First-principles data

LaZnPO (P4/nmm) by HSE06 -> computed minimum direct band gap 1.41 eV [experimental value: band gap = 1.5 eV (approximate)]
In6TeO12 (R-3) by HSE06 -> computed minimum direct band gap 2.89 eV, computed band-gap energy (incl. SOC) 2.89 eV
Pr3SbO3 (C2/m) by HSE06 (remark: 4f levels left out) -> computed minimum direct band gap 1.45 eV
K4ZnAs2 (R-3m) by HSE06+D3 -> computed minimum direct band gap 1.60 eV, computed band-gap energy (incl. SOC) 1.51 eV, density ρ 2.58 g cm⁻³, signed distance to the hull of all other phases (positive above) 10 meV per atom
Ca3SbBO3 (P63/mmc) by HSE06 -> computed minimum direct band gap 3.22 eV, computed band-gap energy (incl. SOC) 2.72 eV
Mg6VO8 (Fm-3m) by r2SCAN+U -> computed minimum direct band gap 1.11 eV
Cu2HgSiS4 (Pmn21) by HSE06 -> computed minimum direct band gap 1.69 eV, computed band-gap energy (incl. SOC) 1.69 eV, density ρ 5.14 g cm⁻³, signed distance to the hull of all other phases (positive above) -30 meV per atom [experimental value: density = 5.2271 g/cm³ (orthorhombic, X-ray density)]
Cu3PTe2S2 (Pmn21) by HSE06 -> computed minimum direct band gap 0.57 eV
GaAsSe3 (Cmc21) by HSE06+D3 -> computed minimum direct band gap 1.66 eV, density ρ 5.90 g cm⁻³, signed distance to the hull of all other phases (positive above) 58 meV per atom
perovskite DyGaO3 by HSE06 (remark: 4f levels left out) -> computed minimum direct band gap 5.83 eV
ordered LiGa0.5Al0.5Te2 (I-4) by HSE06 -> computed minimum direct band gap 2.90 eV, computed band-gap energy (incl. SOC) 2.27 eV, density ρ 4.29 g cm⁻³, signed distance to the hull of all other phases (positive above) 1 meV per atom
hexagonal perovskite Ba5Ta4O15 by HSE06 -> computed minimum direct band gap 4.58 eV
Cd6SnO8 (Fm-3m) by HSE06 -> computed minimum direct band gap 1.44 eV
BaTb2O4 (Pnma) by HSE06 (remark: 4f levels left out) -> computed minimum direct band gap 4.73 eV
ZrSeS (P3m1) by HSE06 -> computed minimum direct band gap 2.05 eV
NdSc(PO4)2 (I-4m2) by HSE06 (remark: 4f levels left out) -> computed minimum direct band gap 6.05 eV, computed band-gap energy (incl. SOC) 5.92 eV
Sr6N3Cl2F (P-3m1) by HSE06 -> computed minimum direct band gap 2.91 eV
In4Se3 (Pnnm) by HSE06 -> computed minimum direct band gap 0.62 eV [experimental value: band gap = 0.62 eV (optical measurement)]
CuCdAlTe3 (C2221) by HSE06 -> computed minimum direct band gap 1.89 eV, density ρ 5.39 g cm⁻³, signed distance to the hull of all other phases (positive above) 14 meV per atom
SrZn2O3 (Immm) by HSE06 -> computed minimum direct band gap 3.65 eV
ordered MgTe0.5Se0.5 (R3m) by HSE06+D3 -> computed minimum direct band gap 2.75 eV, computed band-gap energy (incl. SOC) 2.45 eV, density ρ 3.73 g cm⁻³, signed distance to the hull of all other phases (positive above) 104 meV per atom
Zn2Sn2AsP3 (C2) by r2SCANh -> computed minimum direct band gap 1.52 eV, computed band-gap energy (incl. SOC) 1.49 eV, density ρ 4.81 g cm⁻³, signed distance to the hull of all other phases (positive above) 3 meV per atom
NaBiTe2 (I41/amd) by HSE06 -> computed minimum direct band gap 0.80 eV
ZnMnAl4Se8 (P-4) by HSE06 -> computed minimum direct band gap 3.31 eV, computed band-gap energy (incl. SOC) 3.24 eV
KPrTe2 (R-3m) by HSE06 (remark: 4f levels left out) -> computed minimum direct band gap 2.65 eV
BaAl2Se2S2 (Cccm) by HSE06 -> computed minimum direct band gap 4.33 eV
Cu2HgGeTe2Se2 (C2) by HSE06 -> computed minimum direct band gap 0.42 eV
triclinic FeVO4 (P-1) by r2SCAN+U -> computed minimum direct band gap 2.61 eV [experimental value: optical gap = 2.1 eV]
BaTiTeO6 (P312) by r²SCAN -> computed minimum direct band gap 2.96 eV
PdSO4 (C2/c) by HSE06 -> computed minimum direct band gap 3.15 eV
SrBi2O4 (C2/m) by HSE06 -> computed minimum direct band gap 3.84 eV
AgCd2AlTe4 (I-42m) by HSE06 -> computed minimum direct band gap 1.83 eV